Na2Ba2B10O17(OH)2 (C2): calculated and measured properties

Volume
- expt.: 10.20 Å³/atom (diffraction)
- calculated, r2SCAN: 10.18 Å³/atom